formula, symmetry, case, theory, result, lab value
Ge3Si3N8, R3, -2.4% biaxial strain in the (10-10) plane, PBEsol, c 5.620 Å; D_calc 4.855 g/cc; mean nearest-neighbour distance 1.751 Å; shortest Si nearest-neighbour distance 1.716 Å; longest Si–X distance (X = first-shell neighbor) 1.784 Å; relative change in the (10-10) interplanar spacing 1.771 %, -
Mg3ZnO4, Pmm2, -0.75% biaxial strain in the (010) plane, HSE06@PBE, calculated smallest direct gap 4.513 eV, -
ScLuAl2O6, I-42m, -, r2SCAN, electron effective mass m* 1.19 m_0, -
rutile TiO2, -, -, GFN1-xTB (tight binding), volume per atom 9 A^3/atom, volume = 10.38 Å³/atom (diffraction)
SnGeN2, Ima2, +1.5% biaxial strain in the (010) plane, PET-OMat-S (machine-learned potential), strain energy 4.290 meV per atom; average in-plane stress (tensile positive) 3.160 GPa, -
Ga2AlPAs2, P3m1, "+2.4% uniaxial strain along [0001], other dimensions held", PBE, mean nearest-neighbour distance 2.452 Å; shortest As nearest-neighbour distance 2.473 Å; longest As–X distance (X = first-shell neighbor) 2.526 Å, -
PbSnO3, P4mm, -, GW (G₀W₀@PBE), calculated smallest direct gap 3.997 eV, "PbSnO3 (Fd-3m): band gap = 2.8 eV (powder, UV-vis diffuse reflectance)"
WMoSe4, P-6m2, -, HSE06@PBE, calculated Eg 1.3 eV, "Mo0.5W0.5Se2 (monolayer, P63/mmc): optical gap = 1.57 eV (monolayer, 300 K, photoluminescence)"
TiSi3C4, P3m1, at 1.5 GPa, PBEsol, ΔV/V -0.706 %, -
HfMoN2, P-3m1, -, PET-MAD-S 1.6 (machine-learned potential), isotropic shear modulus μ (Hill approximation) 150.2 GPa; E_VRH 378.9 GPa; C11 386.9 GPa; C12 116.1 GPa; C13 237.7 GPa; C33 550.4 GPa, -
YScGaN3, P3m1, on the lattice of YScInN3, GW (G₀W₀@PBE), calculated smallest direct gap 2.509 eV, -
Li2TaNbO6, R-3, +3% biaxial strain in the (0001) plane, MACE-MPA-0 (machine-learned potential), lowest optical phonon frequency at Γ (imaginary shown as negative) -135.0 cm^-1, -
Nb4C3N, Pm-3m, -, PET-OMAD-S (machine-learned potential), isotropic aggregate VP 7.549 km/s; shear sound speed (polycrystalline) 4.171 km/s; θD from elastic constants 624.2 K, -
ZrSiGe2, R3m, -, PET-MAD-S 1.6 (machine-learned potential), lowest optical phonon frequency at Γ (imaginary shown as negative) -35.14 cm^-1, -
HfZr2VO8, Pmm2, -, MACE-MPA-0 (machine-learned potential), volume per atom 11 A^3/atom, -
B2 MgY, Pm-3m, -, PBE, density of states within about 0.2 eV of the Fermi energy 1.233 states/eV per atom; ⟨vF⟩ 2.942 10⁵ m/s; intraband plasma frequency ωp (isotropic average) 3.803 eV; ⟨ρλ⟩ (orientational average) 11.16 10⁻¹⁶ Ω m², -